* monoclinic Ag2ZnRuO4 (silver zinc ruthenium oxide) in P2/m, no. 10: DFT-r2SCAN magnetic moment 0.00 μB/atom
* hexagonal Pt4Si (platinum silicide) in P63/mmc, no. 194: DFT-r2SCAN magnetic moment 0.00 μB/atom
* monoclinic Sm2SiO5 in P21/c, no. 14: r2SCANh (remark: 4f moments left out) magnetic moment 0.00 μB/atom
* rhombohedral intermetallic La2Ni17 in R-3m, no. 166: DFT-r2SCAN magnetic moment 0.46 μB/atom
* orthorhombic Au2TiSi (gold titanium silicide) in Pnma, no. 62: DFT-r2SCAN magnetic moment 0.00 μB/atom
* monoclinic Mn2GeSi in P21, no. 4: DFT-PBEsol magnetic moment 0.49 μB/atom [expt.: MnSi0.5Ge0.5 (alloy, B20 cubic chiral, P213): saturation moment per atom = 0.5 μB (high-field magnetization)]
* ZnMnSe2 in I-42d: DFT-r2SCAN magnetic moment 0.00 μB/atom
* monoclinic LaSmSiO5 in C2/m, no. 12: DFT-r2SCAN (remark: 4f moments left out) magnetic moment 0.00 μB/atom
* monoclinic Bi3SbTe6 in C2/m, no. 12: r2SCAN+rVV10 magnetic moment 0.00 μB/atom
* TaWO5 in Pba2: r2SCAN+U magnetic moment 0.00 μB/atom
* tetragonal intermetallic Sc2W in P4/nmm, no. 129: DFT-r2SCAN (remark: the magnetic order is undecided) magnetic moment 0.53 μB/atom
* tetragonal Cu2Au2TiO4 (copper gold titanium oxide) in P42/n, no. 86: r2SCAN+U magnetic moment 0.00 μB/atom
* monoclinic Ca2La6YNi3N9 in C2/m, no. 12: DFT-r2SCAN (remark: the magnetic order is undecided) magnetic moment 0.10 μB/atom
* tetragonal Ba3SrO3 (barium strontium oxide) in P4/nmm, no. 129: DFT-r2SCAN (remark: the magnetic order is undecided) magnetic moment 0.01 μB/atom
* rhombohedral TmScS3 (thulium scandium sulfide) in R3c, no. 161: DFT-r2SCAN (remark: 4f moments left out) magnetic moment 0.00 μB/atom
* rhombohedral intermetallic MnPtGa4 in R-3m, no. 166: DFT-r2SCAN magnetic moment 0.00 μB/atom